Computed values

Within HSE, a substitutional hafnium impurity at the zirconium site (Hf_Zr) in Zr2PdAl3 (R-3m) (substituted fraction x = 1/8) is found to have a substitution energy of 0.22 eV.

RbK2Bi (P-6m2) was studied in HISS+SOC (remark: doubtful: the gap is so narrow that the bands may be crossed or inverted), where its theoretical direct gap Eg,dir equals 0.112 eV.

Within Hartree-Fock, a substitutional sulfur impurity at the tellurium site (S_Te) (site 2 of 2) in BaSrAg2Te2F2 (P4mm) (substituted fraction x = 1/8) is found to have a theoretical largest spacing between adjacent energy levels near the Fermi level of 8.065 eV and a theoretical gap between the highest occupied and lowest unoccupied levels of 8.065 eV.

The (11-20) surface of Zr2AlC (R-3m) (9.9 Å film) was studied in HSEsol, where its electronic density of states near the Fermi level (within about 0.2 eV) equals 0.534 states/eV per atom.

A substitutional scandium impurity at the palladium site (Sc_Pd) (4-fold site) in dipalladium silicide (Pd2Si) (P31m) (substituted fraction x = 1/18) was studied in AM05, where its electronic density of states near the Fermi level (within about 0.4 eV) equals 0.256 states/eV per atom.

The (110) face of W5Mo (C2/m) (9.0 Å thin film) was studied in r²SCAN+SOC, where its vacuum work function equals 4.11 eV.

Sr4Ru2CoNiSi4 (I-42m) was studied in r²SCAN, where its transverse elastic wave velocity in the polycrystal equals 2.596 km/s and its ΘD (elastic) equals 294.9 K.

Within LDA, KRhTe2 (P-3m1) is found to have a hole conductivity effective mass (directional harmonic mean) of 0.599 m_e.

Within HSE, the (11-20) face of BeCd3S2Te2 (R3m) (4.2 Å thin film) is found to have a theoretical energy band gap of 3.16 eV.

The (001) face of strontium molybdate(VI) (SrMoO4) (P21/c) (10.5 Å thin film) was studied in PET-OMAD-S (machine-learned potential), where its γ_surf equals 0.31 J/m^2.

Experiment gives undoped Cu2CdSnS4 (I-42m) a band gap of 1.38 eV. Within HSE, a substitutional vanadium impurity at the tin site in černýite (copper cadmium tin sulphide) (substituted fraction x = 1/4) is found to have a theoretical largest spacing between adjacent energy levels near the Fermi level of 1.142 eV, a theoretical gap between the highest occupied and lowest unoccupied levels of 1.142 eV, a net spin magnetic moment per cell of 1 Bohr magnetons and a max. atomic spin moment ms of 1.243 Bohr magnetons.

The (001) face of Li2TeS3 (P21/c) (7.7 Å thin film) was studied in N12-SX, where its ionization potential (IP) equals 5.95 eV.